Calculated properties

Crystal & Symmetry & System & measured & Functional & Cell volume per atom [Å³ per atom] \\
\hline
hexagonal Nb-Rh-Sn compound NbRhSn & P6₃/mmc & spin-paired calculation & NbRhSn (F-43m): volume 19.21 Å³/atom (diffraction) & DFT-r2SCAN & 17.2 \\
KTh2Te6 & Amm2 & - & - & DFT-PBE & 36.9 \\
Pr3Au6Sn5 & Pmmn & - & - & DFT-r2SCAN & 23.3 \\
monoclinic MgZrSb₂O₈ & P2 & - & - & DFT-r2SCAN & 11.6 \\
trigonal CaThCu₂Si₂ (calcium thorium copper silicide) & P3̄m1 & - & - & DFT-r2SCAN & 20.0 \\
rhombohedral ordered AgI₀.₅Cl₀.₅ & R3̄m & - & - & r²SCAN+rVV10 & 24.3 \\
hexagonal Ba-Bi compound Ba₂Bi & P6₃/mmc & - & - & DFT-PBE & 42.4 \\
cubic Pd₃Bi₂S₂ (palladium bismuth sulfide) & I2₁3 & - & - & DFT-r2SCAN & 21.1 \\
Zr5CuSb3 & P63/mcm & - & - & DFT-r2SCAN & 20.8 \\
paralaurionite (lead hydroxychloride) & - & - & volume 17.49 Å³/atom (diffraction) & r²SCAN+rVV10 & 17.3 \\
monoclinic titanium oxysulfate & C2/c & - & TiO(SO4) (Pnma): volume 12.95 Å³/atom (298 K, diffraction) & r²SCAN+rVV10 & 12.2 \\
MgIr5In2B2 & P4/mbm & - & - & DFT-r2SCAN & 13.8 \\
tetragonal ordered Ba₀.₅Sr₀.₅Cu₂O₂ & I4̄m2 & - & - & DFT-r2SCAN & 15.6 \\
cubic Pt-Be-Al compound Pt₂BeAl & Fm3̄m & - & - & DFT-r2SCAN & 13.0 \\
tetragonal potassium lanthanum fluoride & P4/mmm & - & - & DFT-r2SCAN & 17.2 \\
YZr2C2 & R3m & - & - & DFT-r2SCAN & 17.2 \\
Y3Pd5 & Cmcm & - & - & DFT-r2SCAN & 19.6 \\
orthorhombic HfIrGe (hafnium iridium germanide) & Pnma & - & - & DFT-r2SCAN & 16.4 \\
orthorhombic silver selenate & Fddd & - & volume 14.60 Å³/atom (diffraction) & r²SCAN+D4 & 14.5 \\
hexagonal NbRuAs (niobium ruthenium arsenide) & P6̄2m & - & - & DFT-r2SCAN & 15.4 \\
hexagonal zinc oxide & P6₃mc & - & - & DFT-HSE06 & 11.9 \\
hexagonal Zr₃Mn₃AlAs₂ (zirconium manganese aluminum arsenide) & P6̄2m & - & - & DFT-r2SCAN & 17.0 \\
tetragonal Pb₅Sn₄Te₁₀ (lead tin telluride) & P4/m & - & - & DFT-r2SCAN & 34.1 \\
orthorhombic lutetium oxyhydroxide & Pmn2₁ & - & - & DFT-r2SCAN & 10.9 \\